First-principles data

HSE06 gives a (100) slab of Cs2ReFBr5 in I4mm, #107 (t_film = 3.7 Å) (remark: not the ground state) a mean distance to the nearest neighbour of 2.630 Å, a distance between the film's outermost nuclei of 3.600 Å and a shortest distance between two atoms of 1.931 Å.
r2SCAN predicts that a (11-20) slab of AuSb in R-3m, #166 (t_film = 4.1 Å) has a surface energy of 0.4 J/m².
HSE06 predicts that B substituting for O in MgO2 in Pa-3 (12.5% B) has a theoretical widest gap near the Fermi level of 2.041 eV, a theoretical gap between filled and empty levels of 2.041 eV, a net spin moment of the cell of 1 μB and a largest spin moment on one atom of 0.288 μB. When MgO2 (Pa-3) is measured, the optical gap is 4.41 eV (nanostructure, UV-Vis absorption).
PBEsol gives zirconium incorporated on the tungsten sublattice in HfNb3WC5 in R3m, #160 (1 out of 4) a substitution energy of -2.5 eV.